Simulation summary

crystal, space group, case, method, remark, result, measured
orthorhombic MoWCrPdN, "Pmmm, orthorhombic", -, r²SCAN, -, density of states within about 0.4 eV of the Fermi energy 0.884 states/eV per atom; enthalpy of mixing ΔH_mix from the P4/mmm end members Mo2CrPdN and W2CrPdN 32.89 meV/atom, -
rhombohedral HfZr3NbN5, "R3m, rhombohedral", "point defect V_N^{0} (site 4 of 5), 30-atom simulation cell", HSE, -, density of states within about 0.4 eV of the Fermi energy 0.261 states/eV per atom, -
Heusler TiCu2In, -, "point defect Ti_In^{0}, 32-atom simulation cell", r²SCAN, -, density of states within about 0.4 eV of the Fermi energy 0.559 states/eV per atom, -
trigonal Au4AgCu2Sn5, "P3m1, trigonal", "point defect V_Au^{0} (site 2 of 4), 36-atom simulation cell", HSE, -, density of states within about 0.4 eV of the Fermi energy 0.330 states/eV per atom, -
tetragonal V5Pt4Pd, "P4/mmm, tetragonal", "point defect Au_Pt (site 2 of 2), doped with 12.5% gold", GGA-PBEsol, -, density of states within about 0.4 eV of the Fermi energy 0.901 states/eV per atom, -
tetragonal ScFeAl5, "P4/mmm, tetragonal", "point defect Mo_Fe, 1 in every 4 substituted", optB88-vdW, -, density of states within about 0.4 eV of the Fermi energy 0.476 states/eV per atom, -
IrIn5, I4/mcm, -, DFT-LDA, -, density of states within about 0.4 eV of the Fermi energy 0.377 states/eV per atom, -
Nb2WSi2, P4/mbm, -, HSE, -, density of states within about 0.4 eV of the Fermi energy 0.444 states/eV per atom, -
tetragonal PtAl8, "I4/mmm, tetragonal", -, GGA-PBEsol, -, density of states within about 0.4 eV of the Fermi energy 0.381 states/eV per atom, -
SrRu2GeAs, I4mm, "Au substituting for Ru, 1 in 10", BLYP, -, density of states within about 0.4 eV of the Fermi energy 0.389 states/eV per atom, -
LaNiSb2, P4/nmm, "Al substituting for Ni, 25% Al", MN12-SX, -, density of states within about 0.4 eV of the Fermi energy 0.348 states/eV per atom, -
tetragonal Au8Ge, "I4/mmm, tetragonal", -, HSE, -, density of states within about 0.4 eV of the Fermi energy 0.265 states/eV per atom, -
monoclinic Zr5NbC5, "C2/m, monoclinic", "point defect Mo_Zr (site 1 of 3), 1 in every 15 substituted", HSE, -, density of states within about 0.4 eV of the Fermi energy 0.271 states/eV per atom, -
L12 Mn3Ge, Pm-3m, -, BEEF-vdW, -, density of states within about 0.4 eV of the Fermi energy 1.106 states/eV per atom; degree of spin polarisation around EF -26.26 %; maximum atom-resolved spin moment 2.394 μB, "ordered moment 0.87 μB (powder, for Mn, saturation magnetisation per Mn)"
Ga6N5As, Cm, -, HSE, -, density of states within about 0.4 eV of the Fermi energy 0.024 states/eV per atom, -
Mg2Cu3Ge, R-3m, -, mBEEF, -, density of states within about 0.4 eV of the Fermi energy 0.259 states/eV per atom, -
orthorhombic NiAu4Cu3, "Pmmm, orthorhombic", "point defect Cu_Ni^{0}, 32-atom simulation cell", HSE, -, density of states within about 0.4 eV of the Fermi energy 0.257 states/eV per atom, -
Ti4Ru2Ir, P-1, -, r²SCAN, -, density of states within about 0.4 eV of the Fermi energy 0.599 states/eV per atom; enthalpy of mixing ΔH_mix from the R-3 end members Ti4Ir3 and Ti4Ru3 -40.72 meV/atom, -
tetragonal MnNiN2, "I-42d, tetragonal", "point defect Cu_Ni, 1 in every 8 substituted", r²SCAN, -, density of states within about 0.4 eV of the Fermi energy 0.677 states/eV per atom, -
tetragonal Ir2AuSi2, "I4/mmm, tetragonal", "point defect Sb_Si, 1 in every 18 substituted", HISS, -, density of states within about 0.4 eV of the Fermi energy 0.139 states/eV per atom, -
tetragonal TiCuSb, "I4/mmm, tetragonal", "point defect V_Cu^{0}, 30-atom simulation cell", r²SCAN+SOC, -, density of states within about 0.4 eV of the Fermi energy 0.591 states/eV per atom, -
Mo3RuN4, P-6m2, "Nb substituting for Mo (site 1 of 4), 16.7% Nb", v2-sregTM, doubtful: a reported test of magnetic order or of stability may not show what is said of it, density of states within about 0.4 eV of the Fermi energy 0.513 states/eV per atom, -
LaCuGa, P31m, "neutral Ga vacancy, 27-atom cell", r²SCAN+SOC, -, density of states within about 0.4 eV of the Fermi energy 0.621 states/eV per atom, -
beta-cobalt, -, -, GGA-PBEsol, -, density of states within about 0.4 eV of the Fermi energy 1.146 states/eV per atom; degree of spin polarisation around EF -61.00 %; maximum atom-resolved spin moment 1.612 μB, "Co (cubic close-packed (fcc), nanocrystalline, Fm-3m): ordered moment 1.8 μB (film, 21.6 nm, for Co, 300 K, SQUID magnetometry)"